Calculated properties

fluorite-type LuH2 (Fm-3m), +0.5% biaxial strain in the (111) plane by PBE => calculated energy gap 0.00 eV [measured: unstrained LuH2 (Fm-3m): band gap 0 eV (a metal, no gap)]
Au3AlGa2S3Se3 (Cm) by r2SCAN+D3(BJ) => volume per atom 22.3 Å^3/atom
PbSi₂C₂Sn (P3m1) by LDA => mean density of states in a window of roughly ±0.2 eV centred on EF 0.296 states/eV per atom
MnPtAgAl (F-43m) by PW91 => mean density of states in a window of roughly ±0.2 eV centred on EF 0.455 states/eV per atom, mean Fermi velocity ⟨vF⟩ 6.341 10⁵ m/s, spin polarisation in the vicinity of the Fermi level -27.70 %, maximum local spin moment 3.706 μB
Ba₃Zr₂SnO₉ (P4/mmm), at 4 gigapascals by MS2 => hole effective mass mh* harmonically averaged over directions 1.351 m0
CdB4Sn (Pmmm) by r2SCAN => formation energy per atom 0.59 eV atom⁻¹
PdNi₃Si₄ (Pm) by LDA (remark: doubtful: it includes the strain energy of another functional's geometry) => formation energy per atom -0.58 eV atom⁻¹
AgIn (C2/m) by PET-OMAD-S (machine-learned potential) (remark: doubtful: it relaxed to a cell whose proportions differ from the given one's by over 8%) => volume per atom 19.9 Å^3/atom
beta-SrSi2 (I41/amd), -1.2% uniaxial strain along [001] by PBEsol => calculated energy gap 0.00 eV [measured: unstrained SrSi2 (P4332): band gap 0.04 eV (polycrystal, electrical transport)]
WC-type MoP by optB88-vdW => volume per atom 14.8 Å^3/atom [measured: volume 14.35 Å³/atom (diffraction)]
Cr₂CN (P-6m2), -4.5% uniaxial deformation along [0001] by SevenNet-l3i5 (machine-learned potential) => volume per atom 8.4 Å^3/atom
EuNi7In6 (Ibam) by PBE+U => volume per atom 17.1 Å^3/atom